With LDA, we obtain for MgZn2S3 (Cc) a ΔE relative to the Imm2 configuration of -0.411 meV/atom.
Calculations on trigonal GaInScN3 (P3m1) with PBE yield an electron effective mass m* of 0.16 mₑ.
With PBEsol, we obtain for FeNiHgPb (P4mm) a DOS within ~0.2 eV of E_F of 0.844 states/eV per atom, a ⟨v_F⟩ of 2.757 10⁵ m/s, a spin polarization P close to the Fermi level of -58.49 % and a largest atomic spin magnetic moment of 2.629 Bohr magnetons.
Calculations on tetragonal AgPd3 (I4/mmm) with PBEsol yield a K_0 of 179 GPa.
With PBEsol, we obtain for cubic scandium arsenide (ScAs) (F-43m) an average electronic part of the relative permittivity of 8.801, a static refractive index n(0) averaged over directions of 2.967 and an extraordinary minus ordinary refractive index of 0.000.
With PET-OMat-S (machine-learned potential), we obtain for tetragonal zirconium oxysulfide (biaxial ε_∥ = +1.5%, (001) plane) a cell volume per atom of 14.2 Å³ per atom. In experiments on unstrained ZrOS (P213), the volume is 15.40 Å³/atom (diffraction).
With LDA, we obtain for an isolated sheet of manganese phosphorus triselenide (MnPSe3) a DOS within ~0.2 eV of E_F of 0.699 states/eV per atom, a spin polarization P close to the Fermi level of -55.77 % and a largest atomic spin magnetic moment of 1.722 Bohr magnetons.
Calculations on Sn3Ge2SiN8 (Pm) (+1.5% uniaxial strain along [100], other dimensions held) with PBE (remark: doubtful) yield a hole eff. mass (directional harmonic avg.) of 1.726 mₑ.
Calculations on Pt3CoNi8 (Pmmm) with PET-OMat-S (machine-learned potential) yield a softest optical mode frequency at q = 0 (negative if unstable) of 80.22 1/cm.
Calculations on B1 silicon carbide with LDA yield a Hill-averaged Poisson ratio of 0.165, a polycrystalline longitudinal sound velocity of 11.81 km s⁻¹, a speed of sound (shear waves, polycrystal) of 7.479 km s⁻¹ and a Debye temperature (elastic) of 1226 K. In experiments on SiC (3C, F-43m), the Debye temperature is 1200 K (quoted as acoustic-phonon Debye temperature, approximate). In experiments on SiC (phase not stated), the Poisson's ratio is 0.17 (dense ceramic), the longitudinal speed of sound is 12000 m/s (ceramic, sintered, typical value) and the transverse speed of sound is 7220 m/s (ceramic, sintered, high density plate, ultrasound).
Calculations on gamma-titanium monohydride (P42/mmc) with PBE yield a cell volume per atom of 10.0 Å³ per atom.
With bond-order (force field), we obtain for trigonal ordered CdSe0.5Te0.5 (P3m1) (+3% (0001) biaxial strain, out-of-plane dimension fixed) a softest optical mode frequency at q = 0 (negative if unstable) of 56.42 1/cm.
Calculations on tetragonal MnAu4O4 (I-42m) (ε_[001] = +1.5%, uniaxial) with MACE-MPA-0 (machine-learned potential) yield a strain energy E_s of 0.444 meV/atom and a longitudinal stress in uniaxial tension (+) or compression (−) of 0.609 GPa.
Calculations on triclinic Co5Na2Si4O14 (P-1) with PBE+U yield a unit-cell parameter a of 5.583 Å, a lattice parameter b of 7.738 Å and a lattice constant c of 8.220 Å.
Calculations on cubic barium zirconate (biaxial ε_∥ = +0.8%, (110) plane) with PBEsol yield a computed smallest valence-to-conduction band gap at the same k-point of 3.223 eV. Measurements on unstrained BaZrO3 (cubic perovskite, Pm-3m) find a smallest direct gap of 4.89 eV (UV-visible transmittance).
With GFN1-xTB (tight binding), we obtain for tetragonal ordered AlP0.8As0.2 (I-4m2) a cell volume per atom of 21.5 Å³ per atom.